RhV (space group Pm-3m); PBEsol (remark: doubtful: the cell is unstable against strain in DFT); elastic constant C11 157.3 GPa; elastic constant C12 267.0 GPa; elastic constant C44 97.95 GPa
rock-salt TiN (space group Fm-3m), -2% biaxial strain in the (111) plane; LDA; volume 8.8 Å³/atom [experiment: unstrained TiN (Fm-3m): volume 9.51 Å³/atom (diffraction)]
fct PtCo, +2% uniaxial strain along [001]; r2SCAN; lattice constant a 2.659 angstrom; c-axis length 3.805 angstrom; crystal density 15.67 g/cm³; avg. NN distance rNN 2.659 angstrom; shortest center-to-vertex distance in the Pt coordination polyhedron 2.659 angstrom; distance from platinum to the furthest atom in its first coordination sphere 2.675 angstrom [experiment: unstrained PtCo (P4/mmm): a = 2.691, c = 3.684 Å (diffraction); unstrained PtCo (phase not stated): density 15.7 g/cm³ (X-ray density)]
ordered Ba₀.₅Sr₀.₅HfO₃ (space group R3), +2.25% shear strain between [0001] and [11-20]; r2SCAN; avg. NN distance rNN 2.147 angstrom; shortest center-to-vertex distance in the Sr coordination polyhedron 2.437 angstrom; distance from strontium to the furthest atom in its first coordination sphere 2.643 angstrom
AlGa₄As₃N₂ (space group C2), at 4 GPa; HISS (remark: without LO-TO splitting); highest optical phonon frequency at Γ 635 1/cm
Mn₂NiSr (space group R3m); LDA (remark: not the ground state); net magnetization 1.92 μB/atom
Bi₂Zn₂Ba (space group Fmmm); r²SCAN+SOC; N(E) within ~0.4 eV of EF 0.243 states/eV per atom
Zn4SnSb (space group P4/mmm); PBEsol (remark: without LO-TO splitting); highest optical phonon frequency at Γ 199 1/cm
Nb₃Ta₂CN₄ (space group P3m1); PBEsol; lowest zone-center optical phonon frequency (negative if imaginary) 97.21 1/cm; ρab (phonon-limited, 300 K) 15.64 μΩ cm; phonon contribution to the c-axis resistivity at 300 K 102.8 μΩ cm; electron-phonon interaction constant lambda 0.202; electron mean free path λ (300 K) 9.615 nm
InCdPSe (space group R3m), -3% uniaxial strain along [0001]; PBEsol; strain energy 6.342 meV/atom; uniaxial stress σ (positive in tension) -2.451 GPa
Cu₂Mg₃Sr (space group P6/mmm), on the lattice of SrMg3Ag2; HSE06; calculated bandgap 0.00 eV
HfAs (space group P4/nmm); MS1; volume 19.2 Å³/atom
LiNa₂PSe₄ (space group I-4); PET-OMat-S (machine-learned potential) (remark: without LO-TO splitting); highest optical phonon frequency at Γ 404 1/cm
InBNP (space group R3m); PBEsol; calculated bandgap 0.00 eV
Pt₁₀RhIr (space group I4/mmm), -1.5% biaxial strain in the (001) plane; PBEsol; N(E) within ~0.4 eV of EF 1.448 states/eV per atom; strain energy 7.620 meV/atom; average in-plane stress (σxx + σyy)/2 (tensile > 0) -5.683 GPa
In3Ga3N4As2 (space group P3m1); PBEsol; bulk modulus 102 GPa